Calculated properties

We ran GGA-PBE on rhombohedral ZrSiC2 [R3m] and found that its theoretical direct band gap is 0.992 eV.

We ran HSE06@PBE on rhombohedral PbHgO2 [R-3m] (keeping the BaHgO2 lattice) and found that its theoretical direct band gap is 3.120 eV.

We ran PBE0@PBE on wurtzite AlN [P63mc] (at 3 GPa) and found that its theoretical direct band gap is 6.314 eV. Experimentally, AlN (wurtzite, P63mc) at ambient pressure has a band gap of 6.23 eV (direct).

We ran HSE06 on trigonal GaAl2N3 [P3m1] and found that its theoretical direct band gap is 4.317 eV. As measured, GaAl2N3 (alloy, P63mc) has a band gap of 4.87 eV (film, optical transmittance and reflectance).

When zinc-blende boron phosphide is calculated with GGA-PBEsol, the theoretical direct band gap is 3.379 eV. When BP (F-43m) is measured, the smallest direct gap is 4.25 eV (film, photo- and electroreflectance).

When B1 calcium sulfide is calculated with GGA-PBE, the theoretical direct band gap is 3.120 eV. Experiment gives it a smallest direct gap of 5.3 eV.

We ran HSE06@PBE on cubic magnesium sulfide [Fm-3m] (keeping the MgSe lattice) and found that its theoretical direct band gap is 3.752 eV.

When zinc-blende copper(I) chloride [F-43m] is calculated with GW (G0W0 from PBE), the theoretical direct band gap is 1.527 eV. In the lab, CuCl (F-43m) shows a band gap of 3.4 eV.

We ran GW (G0W0 from PBE) on stishovite (silica) and found that its theoretical direct band gap is 7.942 eV. Measurements on it find an optical gap of 8.75 eV (single crystal, 290 K, optical absorption threshold).

We ran r²SCAN on tetragonal silver indium telluride [I-42d] and found that its theoretical direct band gap is 0.549 eV. In experiments on it, the smallest direct gap is 1.12 eV (300 K, absorption).

When cubic potassium fluoride [Fm-3m] is calculated with HSE06@PBE, the theoretical direct band gap is 8.412 eV. Experimentally, it has a band gap of 10.7 eV (rocksalt).

We ran GGA-PBEsol on tetragonal B2AsSb [P-4m2] (under biaxial strain of +1.2% in the (001) plane) and found that its theoretical direct band gap is 0.771 eV.

When NaCl-type strontium oxide (at p = 3 GPa) is calculated with GGA-PBE, the theoretical direct band gap is 3.342 eV. When SrO (NaCl type, Fm-3m) at ambient pressure is measured, the smallest direct gap is 5.79 eV (single crystal, 2 K, direct gap at X point).

We ran HSE06@PBE on 3R-silver indium oxide (under biaxial strain of +1% in the (0001) plane) and found that its theoretical direct band gap is 2.555 eV. Measurements on unstrained AgInO2 (3-layer polytype, R-3m) find a smallest direct gap of 3.0 eV (powder, diffuse reflectance).

We ran GW (G0W0 from PBE) on tetragonal AlBN2 [P-4m2] and found that its theoretical direct band gap is 4.521 eV.

We ran GW (G0W0 from PBE) on rock-salt LiCl [Fm-3m] and found that its theoretical direct band gap is 9.081 eV. Experimentally, it has a band gap of 9.4 eV (NaCl structure).